Simulation summary

Compound & Symmetry & System & Method & Result & observed \\
\hline
Sr$_{2}$TiRuO$_{6}$ & P4/mbm & - & MACE-MPA-0 (machine-learned potential) & G$_{VRH}$ 66.24 GPa; Young's modulus (Voigt–Reuss–Hill average) 174.6 GPa; highest zone-center phonon frequency of the computed cell 763.9 1/cm; energy relative to the I4/m ordering 5.654 meV/atom & - \\
SiGe & P6$_{3}$/mmc & - & PET-MAD-S 1.6 (machine-learned potential) & G$_{VRH}$ 32.68 GPa; Young's modulus (Voigt–Reuss–Hill average) 86.79 GPa; relative energy vs. the P3m1 polymorph 471.5 meV/atom & - \\
PbGe7 & Pmm2 & - & SevenNet-l3i5 (machine-learned potential) & G$_{VRH}$ 19.76 GPa; Young's modulus (Voigt–Reuss–Hill average) 52.76 GPa; Poisson's ratio from the Hill-averaged bulk and shear moduli 0.335; longitudinal sound velocity v$_{l}$ (polycrystalline) 3.729 km/s; speed of sound (shear waves, polycrystal) 1.856 km/s; Debye temperature from elastic constants 209.6 K & - \\
6H-ZnS & P63mc & started as P63mc (form 1) & PBEsol & G$_{VRH}$ 34.35 GPa; Young's modulus (Voigt–Reuss–Hill average) 89.94 GPa; elastic modulus C$_{11}$ 127.4 GPa; elastic modulus C$_{12}$ 60.33 GPa; elastic modulus C$_{13}$ 46.77 GPa & ZnS (F-43m): Young's modulus = 74.5 GPa (Cleartran); ZnS (β, F-43m): shear modulus = 31.2 GPa \\
GaNbO$_{4}$ & Cmmm & - & PET-OMat-S (machine-learned potential) & G$_{VRH}$ 92.52 GPa; Young's modulus (Voigt–Reuss–Hill average) 235.4 GPa; highest zone-center phonon frequency of the computed cell 771.0 1/cm & - \\
BiLaO$_{3}$ & R3c & external pressure of 5 GPa & PBEsol & G$_{VRH}$ 24.53 GPa; Young's modulus (Voigt–Reuss–Hill average) 68.00 GPa; elastic modulus C$_{11}$ 190.2 GPa; elastic modulus C$_{12}$ 149.1 GPa; elastic modulus C$_{13}$ 64.73 GPa & - \\
Hf4NbN5 & I4/mmm & - & PET-MAD-S 1.6 (machine-learned potential) & G$_{VRH}$ 105.5 GPa; Young's modulus (Voigt–Reuss–Hill average) 274.8 GPa; elastic modulus C$_{11}$ 396.4 GPa; elastic modulus C$_{12}$ 213.9 GPa; elastic modulus C$_{13}$ 97.69 GPa; elastic modulus C$_{33}$ 473.7 GPa & - \\
LiCuH$_{2}$ & R$\bar{3}$m & relaxed from C2/m & MACE-MPA-0 (machine-learned potential) & G$_{VRH}$ 18.90 GPa; Young's modulus (Voigt–Reuss–Hill average) 45.92 GPa; relative energy vs. the P4/mmm polymorph 1.78 meV/atom; Poisson's ratio from the Hill-averaged bulk and shear moduli 0.215; longitudinal sound velocity v$_{l}$ (polycrystalline) 4.022 km/s; speed of sound (shear waves, polycrystal) 2.424 km/s & - \\
Nb$_{4}$TaN$_{5}$ & I4/mmm & - & PET-OMat-S (machine-learned potential) & G$_{VRH}$ 87.27 GPa; Young's modulus (Voigt–Reuss–Hill average) 237.9 GPa; elastic modulus C$_{11}$ 444.2 GPa; elastic modulus C$_{12}$ 327.9 GPa; elastic modulus C$_{13}$ 145.8 GPa; elastic modulus C$_{33}$ 489.6 GPa & - \\
La$_{2}$MgPb & P6$_{3}$/mmc & - & MACE-MPA-0 (machine-learned potential) & G$_{VRH}$ 12.14 GPa; Young's modulus (Voigt–Reuss–Hill average) 32.89 GPa; elastic modulus C$_{11}$ 51.15 GPa; elastic modulus C$_{12}$ 30.79 GPa; elastic modulus C$_{13}$ 29.59 GPa; elastic modulus C$_{33}$ 57.81 GPa & - \\
InAl$_{5}$P$_{6}$ & Cm & - & PET-OMAD-S (machine-learned potential) & G$_{VRH}$ 38.61 GPa; Young's modulus (Voigt–Reuss–Hill average) 99.71 GPa; Poisson's ratio from the Hill-averaged bulk and shear moduli 0.291; calculated Vickers hardness (empirical relation) 5.830 GPa; longitudinal sound velocity v$_{l}$ (polycrystalline) 6.792 km/s; speed of sound (shear waves, polycrystal) 3.687 km/s & - \\
NbP & I4$_{1}$md & - & PBE & G$_{VRH}$ 109.5 GPa; Young's modulus (Voigt–Reuss–Hill average) 275.4 GPa; elastic modulus C$_{11}$ 327.4 GPa; elastic modulus C$_{12}$ 152.1 GPa; elastic modulus C$_{13}$ 124.1 GPa; elastic modulus C$_{33}$ 264.4 GPa & C11 = 350 GPa (tetragonal non-centrosymmetric, single crystal, 77 K, ultrasound pulse-echo), C33 = 270 GPa (tetragonal non-centrosymmetric, single crystal, 77 K, ultrasound pulse-echo) \\